Simulation summary

Formula  Space group  Case  Functional  Mean atomic volume [Å³ per atom]  experiment
NiCu3Al4  P4/mmm  -1.5% biaxial strain in the (110) plane  GGA-PBEsol  12.4  -
spinel LiTi2O4  Fd-3m  +1.5% biaxial strain in the (001) plane  GFN1-xTB (tight binding)  8.1  unstrained LiTi2O4 (Fd-3m): volume 10.55 Å³/atom (diffraction)
ordered PtS0.5Se1.5  P3m1  -  LDA  18.5  -
Ga2Se3  R-3c  at 1 GPa  SevenNet-0 (machine-learned potential)  22.9  Ga2Se3 (Cc) at ambient pressure: volume 24.56 Å³/atom (diffraction)
AuAg3Sn4  P2/m  -  PW91  24.2  -
beta-MoSi2  P6222  +3.6% biaxial strain in the (0001) plane  PW91  14.4  unstrained MoSi2 (I4/mmm): volume 13.42 Å³/atom (diffraction)
ordered In0.5Al0.5P0.5Sb0.5  Pmm2  -1.2% uniaxial strain along [001]  GGA-PBEsol  26.9  -
ordered BaZr0.5Ti0.5O3  P4/mmm  at 12 GPa  PET-OMAD-S (machine-learned potential)  12.7  -